MgHf3N4 (No. 221); HISS; computed energy gap 0.0 eV
TiCrSn2O8 (No. 71); DFT-PBEsol; bulk modulus K 215 GPa
Na2CuAs (No. 63), ε_[001] = -2%, uniaxial; DFT-HSE06; first-shell As bond distance (max.) 2.340 Å; average transverse strain 0.544 %
r-boron nitride (No. 160), uniaxially strained by +2% along [11-20], zero transverse strain; DD-RSH-CAM; computed energy gap 6.3 eV; vs expt.: unstrained BN (3-layer polytype, R3m): optical gap = 5.95 eV (8 K, micro-photoluminescence)
InScAl2Sb4 (I-4); DFT-PBEsol; average volume per atom 32 Å3/atom
TiNbWAl (No. 35); HSE12s+SOC; average volume per atom 16 Å3/atom
YHfIn2 (No. 123); DFT-HSE06; density of states within about 0.2 eV of the Fermi energy 0.642 states/eV per atom; Fermi velocity averaged over the Fermi surface 4.402 10⁵ m/s
CuInSb (No. 129); DFT-r2SCAN; density of states within about 0.2 eV of the Fermi energy 0.385 states/eV per atom; Drude plasma energy ħω_p averaged over directions 7.228 eV; direction-averaged ρλ 11.26 10⁻¹⁶ Ω m²; ab-plane ρ × λ 10.56 10⁻¹⁶ Ω m²; ρλ along the c-axis 12.97 10⁻¹⁶ Ω m²
η-Ti3N2 (No. 166), at a pressure of 5 GPa; DFT-HSE06; lowest optical-branch frequency at the BZ center (negative for an imaginary mode) 170.7 cm^-1
HfZrPtS6 (No. 8); r2SCAN+rVV10; ρ 5.672 g cm⁻³; mean nearest-neighbour distance 2.465 Å; lattice parameter a 13.44 Å; b-axis length 3.613 Å; c 8.252 Å; conventional-cell β 106.2 deg
Be2Zn3S2Se3 (No. 160); r2SCAN50; computed direct gap E_g,dir 5.853 eV
BaTa2As2O11 (R-3m); DFT-PBEsol; E_form -2.3 eV atom⁻¹
RuPtGaAl (F-43m); DFT-PBEsol; density of states within about 0.2 eV of the Fermi energy 0.371 states/eV per atom; Fermi velocity averaged over the Fermi surface 4.289 10⁵ m/s; polycrystalline shear modulus in the Voigt-Reuss-Hill approximation 70.57 GPa; Young's modulus (Voigt–Reuss–Hill average) 191.1 GPa; elastic stiffness constant C11 272.5 GPa; elastic stiffness constant C12 190.6 GPa
VPt3 (No. 221), ε_[001] = +1.5%, uniaxial; DFT-r2SCAN; density of states within about 0.2 eV of the Fermi energy 0.937 states/eV per atom; spin polarisation in the vicinity of the Fermi level 60.78 %; largest atomic spin magnetic moment 1.739 μB; strain energy E_s 2.433 meV/atom; uniaxial tensile stress (negative in compression) 3.532 GPa; vs expt.: unstrained VPt3 (phase not stated): ordered moment = 1 μB (for V, 1.7 K, atomically ordered)
Rh2Pt (No. 71); DFT-HSE06; density of states within about 0.2 eV of the Fermi energy 1.142 states/eV per atom; Fermi velocity averaged over the Fermi surface 5.012 10⁵ m/s
tetrachlorotitanium (TiCl4) (No. 121); rVV10; lowest optical-branch frequency at the BZ center (negative for an imaginary mode) 65.30 cm^-1
ScBiS3 (No. 161), ε_[1-100] = -1.6%, uniaxial; r2SCANh; computed energy gap 2.4 eV
ordered ZnSe0.5S0.25Te0.25 (No. 121); vdW-DF3-opt1; average volume per atom 23 Å3/atom
YAg2Ga2 (No. 139); DFT-PBEsol; bulk modulus K 95 GPa
V2MoCr (No. 65); HISS (remark: doubtful: it relaxed to a cell whose proportions differ from the given one's by over 8%); density of states within about 0.4 eV of the Fermi energy 0.650 states/eV per atom
C15 TaV2 (Fd-3m), +1.6% biaxial strain in the (111) plane; DFT-HSE06; average volume per atom 15 Å3/atom; vs expt.: unstrained TaV2 (Fd-3m): volume = 15.29 Å³/atom (diffraction)
Hf2Pd3Ag (No. 99); LAK; average volume per atom 18 Å3/atom
YGa4ScN6 (No. 156), at the lattice parameters of YGa4AlN6; DFT-r2SCAN; lowest optical-branch frequency at the BZ center (negative for an imaginary mode) -30.09 cm^-1; mean high-frequency relative permittivity 5.861; long-wavelength refractive index n_∞ averaged over polarisation directions 2.421; n_e − n_o -0.066
SrV2PdO8 (No. 147); DFT-r2SCAN; E_form -2.2 eV atom⁻¹
PbCdSe2 (R-3m); DFT-r2SCAN; E_form -0.7 eV atom⁻¹
Fr2KInH2F4 (No. 139); DFT-HSE06; average volume per atom 21 Å3/atom
TiPdZnIn (No. 216); DFT-HSE06; density of states within about 0.2 eV of the Fermi energy 0.404 states/eV per atom; Fermi velocity averaged over the Fermi surface 5.138 10⁵ m/s
Ag2TiSe3 (Imm2), on the lattice of Ag2SnSe3; DFT-r2SCAN; mean nearest-neighbour distance 2.507 Å; avg. NN distance at the Ti site (4 neighbors) 2.448 Å
ordered Cs0.5Rb0.5K2TeH (No. 139), uniaxially strained by -4.5% along [110], zero transverse strain; DFT-HSE06; computed direct gap E_g,dir 3.119 eV
La6ZnGaIn4 (No. 139); r2SCAN+D3(BJ)+SOC; average volume per atom 29 Å3/atom
B3N2P (No. 119); DD-r2SCANH; computed energy gap 2.4 eV
CsNaCrCl6 (No. 149), at the lattice parameters of CsNaMoCl6; SevenNet-0 (machine-learned potential) (remark: doubtful: it relaxed to a cell whose proportions differ from the given one's by over 8%); lowest optical-branch frequency at the BZ center (negative for an imaginary mode) -29.33 cm^-1